Computed values

Within PET-OMAD-S (machine-learned potential), CaPb₂Bi₂ (P3̄m1) is found to have a bulk modulus of 34 GPa. In₂GaAlP₄ (P3m1) (on the lattice of In2GaAlAs4) was studied in PET-OMat-S (machine-learned potential), where its bulk modulus equals 36 GPa. Within DFT (r2SCAN), Sr (Im-3m) is found to have a bulk modulus of 10 GPa. When Sr (Fm-3m) is measured, the bulk modulus is 11.6 GPa (300 K). CSi₁₃ (R3) was studied in GFN1-xTB (tight binding), where its bulk modulus equals 98 GPa. Pt2Ir2SiGe3 (Pm) was studied in PET-OMat-S (machine-learned potential), where its bulk modulus equals 166 GPa. Cd₂Hg₂S₃Se (P3m1) was studied in Stillinger-Weber (force field), where its bulk modulus equals 62 GPa. Zn₃SeTe₂ (Imm2) was studied in DFT-LDA, where its bulk modulus equals 56 GPa. W₃ReFe₈ (P3m1) was studied in SevenNet-0 (machine-learned potential), where its bulk modulus equals 259 GPa. WTaSi₂ (P6̄m2) was studied in DFT-LDA, where its bulk modulus equals 213 GPa. Within EAM (force field), AgCu (P4/mmm) is found to have a bulk modulus of 138 GPa. NaLiTa₂O₆ (Cmmm) was studied in MACE-MPA-0 (machine-learned potential), where its bulk modulus equals 144 GPa. TiSiC₂ (P3m1) (P3m1 order with 38% unlike pairs) was studied in PET-OMAD-S (machine-learned potential), where its bulk modulus equals 181 GPa. strontium selenide (Fm3̄m) (on the lattice of SrTe) was studied in DFT (PBEsol), where its bulk modulus equals 18 GPa. When unstrained SrSe (6-coordinated) is measured, the bulk modulus is 45.2 GPa. MoSiO₄ (Cmmm) was studied in SevenNet-0 (machine-learned potential), where its bulk modulus equals 234 GPa. Within MACE-MPA-0 (machine-learned potential), HfZr2NbO8 (P2/m) is found to have a bulk modulus of 248 GPa. Within MACE-MPA-0 (machine-learned potential), CaMgZnN₂ (P2/c) is found to have a bulk modulus of 111 GPa. Within DFT (PBE), Hf₂SiC (P4/mmm) is found to have a bulk modulus of 155 GPa. CdSiSe₂ (P6̄m2) was studied in DFT-LDA, where its bulk modulus equals 55 GPa. Within PET-OMAD-S (machine-learned potential), Al₄NAs₂Sb (Pmm2) is found to have a bulk modulus of 79 GPa. RuRhAl₂ (Fm3̄m) was studied in DFT (r2SCAN), where its bulk modulus equals 220 GPa. NbTi₃Si₄ (Pmmm) was studied in PET-OMat-S (machine-learned potential), where its bulk modulus equals 139 GPa. lutetium niobate (Cmmm) was studied in DFT (PBE), where its bulk modulus equals 181 GPa. Ga₂AlP₂As (P3m1) was studied in MACE-MPA-0+D3(BJ) (machine-learned potential), where its bulk modulus equals 88 GPa. Ga₇P₄As₂Sb (Cm) was studied in SevenNet-l3i5 (machine-learned potential), where its bulk modulus equals 64 GPa. BaSn₂ (P3̄m1) was studied in DFT (PBEsol), where its bulk modulus equals 37 GPa. Within revPBE, B2 AlRu is found to have a bulk modulus of 197 GPa. In the lab, it shows a bulk modulus of 208 GPa (polycrystal, experimental column of Table 8). Within DFT (r2SCAN), AlBAs₂ (P4̄m2) is found to have a bulk modulus of 98 GPa. Within GFN1-xTB (tight binding), B₃AlP₃As (P3m1) is found to have a bulk modulus of 121 GPa. Within PET-OMAD-S (machine-learned potential), Pb5C3Ge2 (R3m) is found to have a bulk modulus of 56 GPa. TiTaSi₂ (P6̄m2) was studied in DFT-LDA, where its bulk modulus equals 175 GPa. AlBNSb (R3m) was studied in PET-OMat-S (machine-learned potential), where its bulk modulus equals 105 GPa. Within PBE+D3(BJ), Mg₂PCl (R3m) is found to have a bulk modulus of 34 GPa.